Task: estimate the DFT (r2SCAN) result for tetragonal BaPtSn3 [I4mm, tetragonal].
Answer: density 8.427 g/cm³, mean distance to the nearest neighbour 2.862 Å, lattice constant a 4.934 Å, lattice constant c 11.15 Å and mean distance from the Pt site to its 5 nearest neighbours 2.691 Å
Experimentally, it has a = 4.85 Å (single crystal, single-crystal X-ray diffraction).

Task: estimate the HISS result for rhombohedral Mo4V [R-3m, rhombohedral].
Answer: density of states within about 0.2 eV of the Fermi level 0.386 states/eV per atom

Task: estimate the DFT (PBEsol) result for orthorhombic Al2O8PTa [Cmmm, orthorhombic] (remark: doubtful: two programs disagree under PBEsol; without LO-TO splitting).
Answer: highest zone-center phonon frequency 918 cm-1

Q: What does r²SCAN+rVV10 give for CGaTa2 MAX phase (biaxially strained by -2.4% in the (0001) plane)?
A: The volume is 13.7 Å³/atom.

Q: What does r²SCAN+SOC give for rhombohedral Al5N2P3 [R3m, rhombohedral] (remark: doubtful: the gap is so narrow that the bands may be inverted)?
A: The hole mass (harmonic mean over directions) is 0.428 m_e.

Q: What does HISS+SOC give for YInSc2Te2 [P4mm] (+0.8% biaxial strain in the (001) plane)?
A: The volume is 26.7 Å³/atom.

Q: What does DFT (r2SCAN) give for hexagonal Cr2N (chromium heminitride) [P6_3/mmc, hexagonal] (remark: without LO-TO splitting)?
A: The highest zone-center phonon frequency is 616 cm-1.

Task: estimate the DFT (r2SCAN) result for tetragonal MgPd6Y [P4/mmm, tetragonal].
Answer: volume 16.2 Å³/atom

Q: What does LAK give for LuZnAsO [P4/nmm] (remark: doubtful: it includes the strain energy of another functional's geometry)?
A: The formation energy is -1.92 eV/atom.

Task: estimate the SCAN result for tetragonal Al3AsP2 [I-4m2, tetragonal] (under biaxial strain of +1.5% in the (001) plane, other dimensions fixed).
Answer: energy relative to the unstrained cell 5.515 meV/atom and mean in-plane stress, positive in tension 2.769 GPa

Q: What does DFT (r2SCAN) give for chalcopyrite zinc germanium diarsenide (biaxially strained by +3.6% in the (001) plane)?
A: The strain normal to the (001) plane is -3.389 %.

Q: What does r²SCAN+rVV10 give for Y2Sc2As3S [Cmmm] (remark: doubtful: it includes the strain energy of another functional's geometry)?
A: The energy of mixing from Sc4As3S and Y4As3S in the Cmmm structure is 53.01 meV/atom.

Task: estimate the r²SCAN+D3(BJ) result for SiGe3Te4I4 [P1].
Answer: mean distance from Ge to its 4 nearest neighbours 2.542 Å

Q: What does DFT (PBEsol) give for orthorhombic CoFe2RuSi4Sr2 [C222, orthorhombic]?
A: The elastic Debye temperature is 443.7 K.

Q: What does PET-MAD-S 1.6 (machine-learned potential) give for NaAuF2 [P63/mmc]?
A: The lowest optical phonon at the zone centre (negative if imaginary) is -55.97 cm⁻¹.

Q: What does AM05 give for rhombohedral C4Ti4V3W [R3m, rhombohedral]?
A: The calculated band gap is 0.00 eV.

Q: What does DFT (PBEsol) give for cubic GeIrMgSc [F-43m, cubic]?
A: The hole mass (harmonic mean over directions) is 0.420 m_e, the shear modulus (Hill average) is 31.48 GPa, the Young's modulus (Hill average) is 87.62 GPa, the elastic constant C11 is 139.9 GPa and the elastic constant C12 is 132.4 GPa.

Q: What does HSE12s+SOC give for As3AlN3Sb [Cm]?
A: The volume is 16.3 Å³/atom.

Task: estimate the r²SCAN-L result for cubic CuHfRhSn [F-43m, cubic].
Answer: density of states within about 0.2 eV of the Fermi level 0.299 states/eV per atom and mean Fermi velocity 3.020 10⁵ m/s

Task: estimate the CAM-B3LYP+SOC result for tetragonal F8HfTh [I-4m2, tetragonal].
Answer: calculated band gap 12.52 eV

Task: estimate the PET-OMat-S (machine-learned potential) result for tetragonal AlGe5Ni4Pt2 [I4/mmm, tetragonal].
Answer: volume 14.0 Å³/atom

Task: estimate the rVV10 result for monoclinic HfS4V [P2/m, monoclinic].
Answer: lowest optical phonon at the zone centre (negative if imaginary) 39.96 cm⁻¹

Q: What does optPBE-vdW give for monoclinic Mg4N6PSb [Cm, monoclinic]?
A: The formation energy is -0.77 eV/atom.

Task: estimate the hybrid DFT (HSE06) result for beta-Cu2HgI4 [I-42m].
Answer: lowest optical phonon at the zone centre (negative if imaginary) 38.80 cm⁻¹

Q: What does hybrid DFT (HSE06) give for rhombohedral Au2CaSi [R-3m, rhombohedral] (with the lattice vectors of CaCu2Si)?
A: The density of states within about 0.2 eV of the Fermi level is 0.349 states/eV per atom and the mean Fermi velocity is 9.082 10⁵ m/s.

Q: What does SevenNet-0 (machine-learned potential) give for Hg2Mg4S3Se3 [P3m1] (remark: without LO-TO splitting)?
A: The highest zone-center phonon frequency is 331 cm-1.

Task: estimate the HSE12s result for Pd4CuAuSn4 [C2/m].
Answer: density of states within about 0.4 eV of the Fermi level 0.250 states/eV per atom and energy of mixing from Pd2AuSn2 and Pd2CuSn2 in the P-3m1 structure 2.122 meV/atom

Q: What does optB88-vdW give for MgLaCu [P4/nmm]?
A: The formation energy is -0.17 eV/atom.

Task: estimate the DFT (r2SCAN) result for monoclinic KHS (potassium sulfhydrate) [P2_1/m, monoclinic] (biaxially strained by -1.2% in the (001) plane).
Answer: volume 22.7 Å³/atom

Q: What does DFT (r2SCAN) give for CdAlSbSe [R3m]?
A: The highest zone-centre vibration of the computed cell is 340.7 cm⁻¹.

Task: estimate the PBEsol+DMFT result for cubic IrLiNbTl [F-43m, cubic].
Answer: largest lasting moment of a d shell in the paramagnet 0.049 μB and largest instantaneous moment of a d shell 1.731 μB

Q: What does hybrid DFT (HSE06) give for hexagonal Si (elemental silicon) [P-62m, hexagonal] (remark: doubtful: differences from other cells or methods may come from unequal k-meshes, smearings or other settings)?
A: The density of states within about 0.2 eV of the Fermi level is 0.378 states/eV per atom.